Computed values

- Ti<sub>2</sub>Mg<sub>3</sub>Al<sub>3</sub> (No. 47): DFT (PBEsol) density of states within about 0.2 eV of the Fermi level 0.487 states/eV per atom
- Fe<sub>2</sub>Rh<sub>3</sub>Pt<sub>2</sub> (No. 12): HSE06 hybrid DFT (remark: not the ground state) density of states within about 0.2 eV of the Fermi level 0.410 states/eV per atom, spin polarisation near the Fermi level -34.38 %, largest spin moment on one atom 3.695 μB
- HfAgCuAl (No. 216): DFT (PBEsol) density of states within about 0.2 eV of the Fermi level 0.321 states/eV per atom, mean Fermi velocity 7.350 10⁵ m/s, shear modulus (Hill average) 36.39 GPa, Young's modulus (Hill average) 100.5 GPa, elastic constant C11 162.9 GPa, elastic constant C12 129.4 GPa
- MoN (No. 194): r2SCAN meta-GGA density of states within about 0.2 eV of the Fermi level 0.357 states/eV per atom, shear modulus (Hill average) 219.4 GPa, Young's modulus (Hill average) 549.8 GPa, elastic constant C11 622.5 GPa, elastic constant C12 228.3 GPa, elastic constant C13 221.1 GPa; vs experiment: MoN (P63mc): shear modulus = 190 GPa (ultrasonic sound velocities)
- CoAg2Cu (P4/mmm): rSCAN density of states within about 0.2 eV of the Fermi level 0.389 states/eV per atom, largest spin moment on one atom 2.054 μB
- Pt<sub>3</sub>SSe<sub>2</sub>Te<sub>3</sub> (No. 156): LAK density of states within about 0.2 eV of the Fermi level 0.241 states/eV per atom
- Fe<sub>2</sub>Co<sub>3</sub> (No. 156), -1% uniaxial strain along [0001]: r2SCAN meta-GGA density of states within about 0.2 eV of the Fermi level 0.873 states/eV per atom, spin polarisation near the Fermi level -71.37 %, largest spin moment on one atom 2.792 μB, energy relative to the unstrained cell 1.400 meV/atom, uniaxial stress, positive in tension -3.213 GPa
- SrAu<sub>3</sub>Ga (No. 107): r2SCAN meta-GGA (remark: doubtful: it relaxed to a cell whose proportions differ from the given one's by over 8%) density of states within about 0.2 eV of the Fermi level 0.414 states/eV per atom
- NiPd<sub>2</sub>Fe (No. 123), +2% biaxial strain in the (001) plane, other dimensions held: MVS density of states within about 0.2 eV of the Fermi level 0.615 states/eV per atom, mean Fermi velocity 3.468 10⁵ m/s, spin polarisation near the Fermi level -61.40 %, largest spin moment on one atom 3.452 μB
- Li7Cu (Cmmm), on the lattice of Ag7Cu: HISS density of states within about 0.2 eV of the Fermi level 0.357 states/eV per atom
- Ni<sub>4</sub>SiGe<sub>3</sub> (No. 6), -1.5% biaxial strain in the (010) plane: DFT-LDA density of states within about 0.2 eV of the Fermi level 0.256 states/eV per atom, mean in-plane stress, positive in tension -2.561 GPa
- Pt<sub>6</sub>GaSn (No. 225), at 6 GPa: HSE06 hybrid DFT density of states within about 0.2 eV of the Fermi level 0.350 states/eV per atom
- Lu5Ru4In (P4/mmm): r2SCAN meta-GGA density of states within about 0.2 eV of the Fermi level 0.576 states/eV per atom, shear modulus (Hill average) 51.63 GPa, Young's modulus (Hill average) 133.4 GPa, elastic constant C11 208.9 GPa, elastic constant C12 69.11 GPa, elastic constant C13 73.14 GPa
- Cd<sub>2</sub>SeTe (No. 129): vdW-DF3-opt1 density of states within about 0.2 eV of the Fermi level 0.356 states/eV per atom
- Ag<sub>4</sub>Ge (No. 125): DFT (PBEsol) (remark: doubtful) density of states within about 0.2 eV of the Fermi level 0.311 states/eV per atom
- Mn2Pd5Cu (I4/mmm): GAM density of states within about 0.2 eV of the Fermi level 0.593 states/eV per atom, spin polarisation near the Fermi level -21.39 %, largest spin moment on one atom 4.201 μB